DD-r²SCANH predicts that ramsdellite TiO2 (Pnma) has a DD-r²SCANH direct–fundamental gap difference Eg,dir − Eg of 0.14 eV.
DFT-r2SCAN gives the (110) surface of Mn8CuAl3B8 (P2/m) a γ_surf of 2.1 J/m^2.
DFT-r2SCAN predicts that GeNi2O4 (Fd-3m, cubic) has a modulus of rigidity of 89 GPa and an E-modulus of 233 GPa.
r²SCAN+rVV10 predicts that CoHf2Se6 (P-3m1, trigonal) has a magnetization M of 0.0 μB/atom.
r²SCAN+rVV10 gives BeHg3S4 (P31, trigonal) a computed energy band gap of 0.8 eV.
r²SCAN+rVV10 gives AgBaSb (I41md, tetragonal) a volume per atom of 31 Å3/atom. When AgBaSb (P63/mmc) is measured, the volume is 30.99 Å³/atom (diffraction).
DFT-HSE06 predicts that AgGaI2Te (Cm, monoclinic) has a computed energy band gap of 2.5 eV.
DFT-r2SCAN gives Ba2Cu5O10 (P2/m, monoclinic) an enthalpy of formation of -1.2 eV atom⁻¹.
r²SCAN+U gives BaHfNi2O6 (P1, triclinic) an enthalpy of formation of -2.3 eV atom⁻¹.
r²SCAN+rVV10 predicts that Al5BiP4 (Pmm2, orthorhombic) has an enthalpy of formation of -0.5 eV atom⁻¹.
r²SCAN+rVV10 gives the (103) surface of ZnSnSb2 (I-42d) a γ_surf of 0.7 J/m^2.
DFT-r2SCAN predicts that AlFe2Y2 (Immm, orthorhombic) has a volume per atom of 20 Å3/atom.
PBEsol+DMFT at 600 K with a fixed double counting, paramagnetic predicts that Ca3Rh4Sn13 (Pm-3n, cubic) has a DMFT bandgap Eg in the PM phase of 0.0 eV, a DFT+DMFT mass enhancement factor of 1.02, a Sommerfeld coefficient γ per formula unit from DMFT of 26.8 mJ/(mol K²), a largest equal-time local moment along one axis in DMFT of 1.12 μ_B and a largest long-lived local moment of the paramagnet along a single axis from dynamical mean-field theory of 0.00 μ_B. When Ca3Rh4Sn13 (Pm-3n) is measured, the band gap is 0 eV (ternary stannide, a metal, no gap).
DFT-r2SCAN predicts that Ba3Bi4RhSc (Cm, monoclinic) has an enthalpy of formation of -0.9 eV atom⁻¹.
DD-r²SCANH with spin-orbit coupling gives CsPaSe3 (Pm-3m, cubic) a computed energy band gap of 1.4 eV.
r²SCAN+U gives O6OsTi2 (P21/c, monoclinic) a magnetization M of 0.0 μB/atom.
DFT-r2SCAN gives MgSi5 (P3, trigonal) an enthalpy of formation of 0.1 eV atom⁻¹.
DFT-r2SCAN gives D019 Co3Pt a magnetization M of 1.5 μB/atom.
r²SCAN+rVV10 predicts that MnN5Zr3 (C2/m, monoclinic) has an enthalpy of formation of -1.6 eV atom⁻¹.
r²SCAN+U predicts that MnO4V (Cm, monoclinic) has a stabilization energy of the best altermagnetic state over the best non-altermagnetic state of -48.5 meV per magnetic atom.
DFT-r2SCAN gives CoSi2Sn (P-1, triclinic) an enthalpy of formation of -0.2 eV atom⁻¹.
r²SCAN+rVV10 gives P2Ru2S (P21/c, monoclinic) a volume per atom of 14 Å3/atom.
r²SCAN+U predicts that FeO6Si2Sr (I4/m, tetragonal) has a volume per atom of 14 Å3/atom.
PBEsol+DMFT at 600 K with a fixed double counting, paramagnetic gives AlGe3MoV (C2, monoclinic) (double counting: fixed, bands: pbesol, kelvin: 600) a DMFT bandgap Eg in the PM phase of 0.0 eV, a DFT+DMFT mass enhancement factor of 1.34, a Sommerfeld coefficient γ per formula unit from DMFT of 13.1 mJ/(mol K²), a largest long-lived local moment of the paramagnet along a single axis from dynamical mean-field theory of 0.52 μ_B and a largest equal-time local moment along one axis in DMFT of 1.97 μ_B.